Computed values

| formula | symmetry | functional | result | measured |
|---|---|---|---|---|
| Ag2HgO2 | I4/mmm | r²SCAN+rVV10 | volume 15.6 Å³/atom | Ag2HgO2 (P43212): volume = 16.05 Å³/atom (diffraction) |
| Ca$_{2}$HfTiSb$_{2}$ | P$\bar{4}$m2 | r²SCAN | magnetic moment 0.00 μB/atom | - |
| α-LiAlO2 | R-3m | r²SCAN+rVV10 | hole self-trapping energy 0.71 eV; depth of the self-trapped hole's level 2.24 eV | - |
| ZrPdGe | Pnma | r²SCAN+rVV10 | volume 17.0 Å³/atom | - |
| Cr3+-doped Cs$_{2}$LiInF$_{6}$ compressed to 7 GPa | - | Our DFT code and PySCF (periodic CASCI) | ²E level 1.920 eV; Stokes shift of ⁴T2 0.494 eV; emission energy 1.410 eV | - |
| ErCr$_{4}$Al$_{8}$ | I4/mmm | r²SCAN | formation energy -0.30 eV/atom | - |
| double perovskite Ba$_{2}$MgTeO$_{6}$ | - | HSE | calculated band gap 4.02 eV | - |
| Ni6BC | P21/m | r²SCAN | volume 9.1 Å³/atom | - |